Formula  Space group  System  Method  Remark  Result  experiment
Zr₂N₂Se  P6₃/mmc, no. 194  under an applied pressure of 4 GPa  DFT-HSE06  -  volume per atom 14.8 A^3/atom  -
LiPtF6  R-3  -  DFT-r2SCAN  -  calculated E_gap 0.00 eV  -
Ga₃AlPBiAs₂  Pm, no. 6  -  PET-MAD-S 1.6 (machine-learned potential)  -  volume per atom 24.2 A^3/atom  -
In3ScO6  R-3  -  DFT-r2SCAN  -  reciprocal of the direction-averaged inverse hole effective mass 2.138 m_0  -
Bi₂AgAu₃  I4/mmm, no. 139  -  optB88-vdW  -  electronic density of states near the Fermi level (within about 0.2 eV) 0.443 states/eV per atom  -
RbNbO3  P4mm  -  MACE-MPA-0 (machine-learned potential)  -  volume per atom 18.0 A^3/atom  RbNbO3 (P-1): volume = 17.27 Å³/atom (diffraction)
zinc-blende InSb  F4̄3m, no. 216  ε_[110] = -2%, uniaxial  DFT-HSE06  doubtful: the k-mesh, or the interpolation on it, may be too coarse  calculated E_gap 0.30 eV  unstrained InSb (zincblende, F-43m): band gap = 0.17 eV (300 K)
AlMgTlCl₆  P312, no. 149  -  vdW-DF2  -  volume per atom 28.4 A^3/atom  -
AlGa₂N₃  P3̄m1, no. 164  -  PET-MAD-S 1.6 (machine-learned potential)  -  arithmetic mean of the Voigt and Reuss shear moduli 165.5 GPa; aggregate Young's modulus Y (VRH) 408.3 GPa; C11 538.3 GPa; C12 141.8 GPa; C13 86.71 GPa; C33 590.7 GPa  -
WN  Fm-3m  -  DFT (LDA)  -  electronic density of states near the Fermi level (within about 0.2 eV) 0.614 states/eV per atom; average Fermi velocity 8.640 10⁵ m/s; energy relative to the WC-type phase 392.5 meV per atom  -
Ga4N2AsSb  Pmm2  -  PET-OMAD-S (machine-learned potential)  -  volume per atom 17.7 A^3/atom  -
O1-NiO2  P-3m1  -1.6% uniaxial strain along [1-100]  r2SCAN+D3(BJ)  -  strain energy Es 2.844 meV per atom; σ_uniaxial (tensile > 0) -5.785 GPa  -
HgLiCsF₆  P312, no. 149  -  MS0  -  electronic density of states near the Fermi level (within about 0.2 eV) 1.058 states/eV per atom  -
hexagonal Gd₂O₃  -  (101̄0) plane strained biaxially by -3.6%  TASK  -  total magnetic moment per atom 2.80 μB per atom  -
Nb₂TaCN₂  Amm2, no. 38  -  PBEsol+DMFT  -  largest persistent d-electron local moment in the paramagnet 0.087 Bohr magnetons; largest instantaneous d-electron local moment 1.606 Bohr magnetons; quasiparticle mass renormalisation 1.061  -
Ga₂CuAgTeS₃  Cm, no. 8  -  DFT-r2SCAN  -  effective mass of electrons 0.14 m_0  -
beta-ZrSi  Cmcm, no. 63  (010) plane strained biaxially by +2%  DFT-HSE06  doubtful  average Fermi velocity 5.022 10⁵ m/s  -
Rh3NiGa2  P-3m1  -  rVV10  -  total magnetic moment per atom 0.23 μB per atom  -
SnTi₂  P6₃/mmc, no. 194  -  PET-OMat-S (machine-learned potential)  -  formation energy from the elements -0.33 eV/atom  -
TiCu3  Pmmn  -3% uniaxial strain along [010], other dimensions held  PET-OMAD-S (machine-learned potential)  -  strain energy Es 7.464 meV per atom; σ_uniaxial (tensile > 0) -6.514 GPa  -
Nb11Os  Immm  at 12 GPa  DFT (LDA)  -  electronic density of states near the Fermi level (within about 0.4 eV) 1.030 states/eV per atom  -
Cs2CdGeCl6  Fm-3m  -  PET-MAD-S 1.6 (machine-learned potential)  -  lowest zone-center optical phonon frequency (negative if imaginary) 38.73 cm-1  -
Zr3As4  I-43d  -  DFT-PBEsol  -  ω_max(Γ) of the simulation cell 236.6 cm-1; Poisson's ratio (Hill) 0.267; longitudinal wave velocity of the polycrystalline aggregate 5.512 km s⁻¹; transverse elastic wave velocity in the polycrystal 3.108 km s⁻¹; Debye temperature (elastic) 387.2 K  -
W₆SiAs  Pm3̄, no. 200  lattice parameters set to V₆SiAs values  DFT-r2SCAN  -  electron-phonon resistivity at 300 K 10.1 micro-ohm cm  -
MoCdN₂  P6₃mc, no. 186  -  DFT (LDA)  -  calculated E_gap 0.00 eV  -
Cs₃SbF₆  R3, no. 146  -  PET-MAD-S 1.6 (machine-learned potential)  -  volume per atom 23.5 A^3/atom  -
Rh₂Ba₂Si₃Ge₃  C2, no. 5  -  DFT (LDA)  -  electronic density of states near the Fermi level (within about 0.4 eV) 0.428 states/eV per atom  -
MoTaNb₄  P3̄m1, no. 164  -  MACE-MPA-0 (machine-learned potential)  -  volume per atom 17.8 A^3/atom  -
MoVS₄  Amm2, no. 38  lattice parameters set to WMoS₄ values  r2SCAN+D3(BJ)  without LO-TO splitting  highest optical phonon frequency at Γ 431 cm-1  -
bismite (Bi₂O₃)  -  -  DD-RSH-CAM  -  calculated E_gap 3.83 eV  band gap = 2.85 eV (α, monoclinic)
Ti₂ZrSe₃H₃I₃  Cm, no. 8  -  r2SCAN+D3(BJ)  doubtful  effective mass of electrons 1.05 m_0  -
AgGeP₂  I4̄2d, no. 122  -  DFT-PBEsol  -  formation energy from the elements 0.10 eV/atom  -